Simulation summary

Task: estimate the r2SCAN result for ordered Cd0.5Zn0.5Se in P-4m2, #115.
Answer: formation energy -0.8 eV/atom

Task: estimate the PBEsol result for fluorite-type LaH2 in Fm-3m (-0.5% biaxial strain in the (001) plane).
Answer: basal-plane resistivity due to electron-phonon scattering at 300 K 15.98 micro-ohm cm, 300 K lattice-scattering resistivity along c 16.54 micro-ohm cm, electron-phonon coupling constant λ 0.197 and electronic mean free path at T = 300 K 10.57 nm
Experiment gives unstrained LaH2 (Fm-3m) a resistivity of 30 μΩ cm (295 K).

Q: What does PBE give for CaNiH3 in Pm-3m, #221?
A: The cell volume per atom is 9 A^3/atom.
Experiment gives it a volume of 8.96 Å³/atom (diffraction).

Q: What does HSE06 give for half-Heusler HfPtGe in F-43m?
A: The computed electronic band gap is 1.7 eV.